{"compound": "TaNb2C3", "space_group": "I4/mmm", "system": "(001) surface, 20.2 Å slab", "method": "MACE-MPA-0 (machine-learned potential)", "surface energy [J/m²]": 1.70}
{"compound": "molybdenum", "method": "PBE", "lattice constant a [Å]": 3.159, "density [g/cm³]": 10.10, "mean distance to the nearest neighbour [Å]": 2.736, "shortest distance between two atoms [Å]": 2.736, "expt.": "a = 3.14 Å, density 10.2 g/cm³ (bc cubic, 293 K)"}
{"compound": "ordered PtGe0.5Si0.5", "system": "(100) thin film, ~7 Å thick, indexed on the ordered crystal's axes, outermost Ge replaced by Sn", "method": "PBEsol", "mean distance to the nearest neighbour [Å]": 2.428, "height between the outermost atoms [Å]": 6.394, "distance from a replaced site to the nearest atom of the rest of the film [Å]": 2.714}
{"compound": "ordered AlP0.25As0.5Sb0.25", "space_group": "R3m", "system": "silicon dopant on an antimony site, 1 of 4 replaced", "method": "PET-OMat-S (machine-learned potential)", "substitution energy [eV]": 0.55}
{"compound": "ordered PbSe0.5Te0.5", "space_group": "Pm", "system": "neutral tellurium self-interstitial, cell size N_atoms = 24", "method": "LAK", "computed widest gap near the Fermi level [eV]": 0.873, "computed gap between filled and empty levels [eV]": 0.873, "expt.": "undoped PbSe0.5Te0.5 (alloy, Fm-3m): band gap 0.3 eV (300 K, optical gap)"}
{"compound": "w-boron nitride", "space_group": "P6_3mc", "method": "PBEsol", "lattice constant a [Å]": 2.541, "lattice constant c [Å]": 4.203, "density [g/cm³]": 3.507, "mean distance to the nearest neighbour [Å]": 1.559, "mean distance from N to its 4 nearest neighbours [Å]": 1.563, "expt.": "a = 2.55, c = 4.215 Å (wurtzite (B4), X-ray powder diffraction), density 3.48 g/cm³ (wurtzite, 300 K)"}
{"compound": "CuIr3", "space_group": "Pm-3m", "method": "PET-OMat-S (machine-learned potential)", "transverse speed of sound in a polycrystal [km/s]": 2.044, "elastic Debye temperature [K]": 283.6}
{"compound": "CuAu-ordered InGaP2", "space_group": "P-4m2", "method": "GFN1-xTB (tight binding)", "shear modulus (Hill average) [GPa]": 32.53, "Young's modulus (Hill average) [GPa]": 84.91, "energy of mixing from InP and GaP in the F-43m structure [meV/atom]": -126, "Poisson's ratio (Hill average)": 0.305, "longitudinal speed of sound in a polycrystal [km/s]": 5.223, "transverse speed of sound in a polycrystal [km/s]": 2.767}